CaZn2Si2 (I4/mmm): theory against experiment

Lattice constant a: calculated: r2SCAN meta-GGA 4.203 Å | experiment: 4.173 Å (single crystal, single-crystal X-ray diffraction); 4.17 Å
Lattice constant c: calculated: r2SCAN meta-GGA 10.12 Å | experiment: 10.576 Å (single crystal, single-crystal X-ray diffraction); 10.58 Å